Simulation summary

trigonal Al3Ga5Se6S2 in P3m1 | PBE+D3(BJ) | electron effective mass: 0.61 electron masses
tetragonal Ti2PbSrS6 in P4/mmm, at 1 GPa | AM05 | density of states within about 0.2 eV of the Fermi level: 0.302 states/eV per atom
cubic GaS in F-43m | PET-OMat-S (machine-learned potential) (remark: doubtful: it includes the strain energy of another functional's geometry) | formation energy: -0.2 eV per atom; vs experiment: GaS (P63/mmc): formation enthalpy = -210 kJ/mol, or -1.088 eV/atom (298 K)
cubic TaCdPb3P4 in P-43m, at 8 GPa | PBEsol | density of states within about 0.2 eV of the Fermi level: 0.530 states/eV per atom
orthorhombic RuPtGeSi in Pmn2_1 | LDA | volume: 14 Å³ per atom
RuPtIr4Si6 in I-42m | LDA (remark: doubtful) | lattice constant a: 5.356 Å | lattice constant c: 12.90 Å
monoclinic ZrGe3O8 in P2/m | rigid-ion Morse (force field) | volume: 10 Å³ per atom
orthorhombic ZnSiO3 in Pnma | PBEsol | lowest optical phonon at the zone centre (negative if imaginary): 138.1 cm⁻¹ | mean electronic relative permittivity: 4.070 | long-wavelength refractive index (mean over directions): 2.017; vs experiment: ZnSiO3 (amorphous): refractive index = 1.65 (at 589 nm)